[HSE06@PBE] rutile GeO2 (101) surface, 9.7 Å slab: theoretical smallest direct gap = 3.680 eV; vs observed: bulk GeO2 (rutile, P42/mnm): band gap 4.68 eV (10 K, optical absorption)
[HSE06@PBE] GaAl2SbAs2 (100) surface [I-4m2], 4.2 Å slab: theoretical smallest direct gap = 1.875 eV
[HSE] ordered MgSn0.5Si0.5N2 [I-4]: theoretical smallest direct gap = 3.736 eV
[PBEsol+D3] gamma-LiBO2 (110) surface, 7.4 Å slab: theoretical smallest direct gap = 6.001 eV; vs observed: bulk LiBO2 (P21/c): optical gap 7.56 eV (vacuum-UV transmission cutoff)
[HSE] BiSb3Se2Te4 [Cm], 2D sheet, layer count 1: theoretical smallest direct gap = 1.357 eV
[HSE06@PBE] NaS2 (110) surface [I-42d], 6.9 Å slab: theoretical smallest direct gap = 3.122 eV
[HSEsol] AuSe, slab cut parallel to the (010) plane, about 8 Å thick, with silver in place of the outermost gold: theoretical smallest direct gap = 0.694 eV
[GGA-PBEsol] CsBaI3 (010) surface [Pnma], 10.5 Å slab: theoretical smallest direct gap = 3.621 eV